MACE-MPA-0 (machine-learned potential) predicts that La2CoZrO6 (Fm-3m) (remark: not the ground state) has a lowest optical phonon at the zone centre (negative if imaginary) of -250.3 cm⁻¹.
PBE gives lonsdaleite-type Sn ((11-20) plane strained biaxially by -1%) a volume of 36.3 Å³/atom. When unstrained Sn (I41/amd) is measured, the volume is 27.05 Å³/atom (diffraction).
HSE06 predicts that HfSnTi2O8 (P2, no. 3) has a calculated smallest direct gap of 4.837 eV.
vdW-DF-C09 predicts that CsKZnSe2 (P-4m2, no. 115) has a volume of 31.7 Å³/atom.
PBEsol gives λ-MnO2 ((001)-layered antiferromagnetic order) a net moment of 0.00 μB/atom.
r2SCAN predicts that Zn4Se3Te (P3m1, no. 156) has a calculated band gap of 1.04 eV.
optB88-vdW gives WSnS4 (P-6m2, no. 187) ((0001) plane strained biaxially by +1.2%) a calculated band gap of 0.00 eV.
PBEsol gives TaNb2N3 (P2_1/m, no. 11) a density of states within about 0.4 eV of the Fermi level of 0.406 states/eV per atom.
PBE0 gives HfZrSi2O8 (I-4m2, no. 119) a calculated band gap of 7.41 eV.
HSE06@PBE gives HgCl2 (I-42d, no. 122) a calculated band gap of 3.41 eV. Experiment gives HgCl2 (Pnma) a band gap of 4.4 eV.
HSE06 predicts that TiSiC2 (P3m1, no. 156) ((0001) plane strained biaxially by +2%) has a calculated band gap of 2.03 eV.
rVV10 gives a sheet of Bi2Al2As3Br3 a mean distance to the nearest neighbour of 2.534 Å, a height between the outermost atoms of 8.115 Å, a lattice constant a of 3.979 Å, a lattice constant b of 6.996 Å and a mean distance from the Al site to its 6 nearest neighbours of 2.852 Å.
PBE predicts that Ca2TiSnO6 (Amm2) has an energy of formation of -2.60 eV/atom.
PET-MAD-S 1.6 (machine-learned potential) predicts that YGaN2 (R-3m, no. 166) has a shear modulus (Hill average) of 60.11 GPa, a Young's modulus (Hill average) of 162.6 GPa, an elastic constant C11 of 327.2 GPa, an elastic constant C12 of 138.6 GPa, an elastic constant C13 of 94.20 GPa and an elastic constant C33 of 351.0 GPa.
r2SCAN predicts that La4NiCo2O10 (I4/mmm) has a net moment of 0.12 μB/atom.
PBEsol gives CoAg (Pm-3m, no. 221) a density of states within about 0.2 eV of the Fermi level of 1.237 states/eV per atom, a mean Fermi velocity of 3.097 10⁵ m/s, a spin polarisation near the Fermi level of -72.93 % and a largest spin moment on one atom of 1.738 μB.
MACE-MPA-0 (machine-learned potential) gives TaWCo6 (P-6m2, no. 187) an elastic constant C44 of 90.25 GPa, a Poisson's ratio (Hill average) of 0.304, a longitudinal speed of sound in a polycrystal of 5.590 km/s, a transverse speed of sound in a polycrystal of 2.965 km/s and an elastic Debye temperature of 431.9 K.
PET-OMat-S (machine-learned potential) gives Mg7S6Se (Imm2, no. 44) (remark: without LO-TO splitting) a top optical phonon of 394 cm-1.
PBE gives TaCoMo (P3m1, no. 156) a density of states within about 0.2 eV of the Fermi level of 1.075 states/eV per atom, a mean Fermi velocity of 3.206 10⁵ m/s, a spin polarisation near the Fermi level of -5.37 % and a largest spin moment on one atom of 1.565 μB.
r2SCAN+D3(BJ) gives hexagonal BaI2 a lattice constant a of 9.167 Å, a lattice constant c of 5.162 Å, a density of 5.187 g/cm³, a mean distance to the nearest neighbour of 3.554 Å and a shortest distance from Ba to another atom of 3.459 Å. Experiment gives it a = 9.147, c = 5.173 Å (anti-Fe2P type, powder, high-pressure form). Experiment gives BaI2 (Pnma) a density of 5.15 g/cm³ (printed as specific gravity).
MACE-MPA-0 (machine-learned potential) gives ReMn5Pt2 (Amm2) a volume of 13.6 Å³/atom.
PBEsol gives rocksalt ZnS a density of states within about 0.2 eV of the Fermi level of 0.249 states/eV per atom, a mean Fermi velocity of 3.600 10⁵ m/s and an energy relative to the P63mc (form 1) structure of 270.7 meV/atom.
r2SCAN gives FeCoPt2 (I-4m2, no. 119) a density of states within about 0.2 eV of the Fermi level of 0.660 states/eV per atom, a mean Fermi velocity of 3.530 10⁵ m/s, a spin polarisation near the Fermi level of -52.58 % and a largest spin moment on one atom of 3.257 μB.
PBEsol gives PbSi2Ge3 (Cm, no. 8) a volume of 24.3 Å³/atom.